Simulation summary

Within r2SCAN+U, CdMnPuO6 [P-31c] is found to have a volume of 13 Å³ per atom.
Within r2SCAN meta-GGA, MoFeRh2 [I4/mmm] is found to have a volume of 14 Å³ per atom.
orthorhombic CsTmZnS3 [No. 63] was studied in r2SCAN+rVV10, where its volume equals 26 Å³ per atom.
Ce5Nb2O12 [C2/m] was studied in r2SCAN+U, where its volume equals 15 Å³ per atom.
monoclinic Mg4Ni2In3 [No. 12] was studied in r2SCAN meta-GGA, where its volume equals 19 Å³ per atom.
Within r2SCAN+rVV10, K7Fe5S10 [C2/c] is found to have a volume of 25 Å³ per atom.
Within r2SCAN meta-GGA, tetragonal Y2Pd9Te [No. 123] is found to have a volume of 17 Å³ per atom.
Mg3MnSe4 [P2/c] was studied in r2SCAN meta-GGA, where its volume equals 20 Å³ per atom.
Within r2SCAN meta-GGA, K7(O2)6Cl [R-3] is found to have a volume of 17 Å³ per atom.
Within r2SCAN meta-GGA, tetragonal CaCoCH [No. 129] is found to have a volume of 11 Å³ per atom.
triclinic KBiMn2Cl8 [No. 2] was studied in r2SCAN+U+rVV10, where its volume equals 27 Å³ per atom.
Within r2SCAN meta-GGA, tetragonal Mn3Pd2Au [No. 123] is found to have a volume of 15 Å³ per atom.
trigonal SrNdIO6 [No. 163] was studied in r2SCAN meta-GGA, where its volume equals 16 Å³ per atom.
SrYAgS3 [Cmcm] was studied in r2SCAN meta-GGA, where its volume equals 23 Å³ per atom.
Within r2SCAN meta-GGA, tetragonal Ca2NiRh3Ga4 [No. 115] is found to have a volume of 18 Å³ per atom.
monoclinic C10H10BaO8S2 [No. 15] was studied in r2SCAN+rVV10, where its volume equals 10 Å³ per atom.
Within r2SCAN+rVV10, triclinic C13H11BrO5 [No. 2] is found to have a volume of 10 Å³ per atom.
Within r2SCAN+U, CaNiCoO(PO4)2 [Pm] is found to have a volume of 12 Å³ per atom.
Within r2SCAN meta-GGA, hexagonal SrZnSn [No. 194] is found to have a volume of 28 Å³ per atom.
Tl4U3PuSe8 [R-3m] was studied in r2SCAN+rVV10, where its volume equals 30 Å³ per atom.
tetragonal Sr8PtBi5 [No. 82] was studied in r2SCAN+rVV10, where its volume equals 35 Å³ per atom.
Within r2SCAN+rVV10, C12H12CdO6 [C2/c] is found to have a volume of 9 Å³ per atom.
Within r2SCAN+rVV10, C5H13ClN2O2S [P21/m] is found to have a volume of 9 Å³ per atom. When C5H13ClN2O2S (P21/m) is measured, the volume is 8.97 Å³/atom (100 K, diffraction).
Within r2SCAN+rVV10, trigonal Mn2Se3 [No. 164] is found to have a volume of 21 Å³ per atom.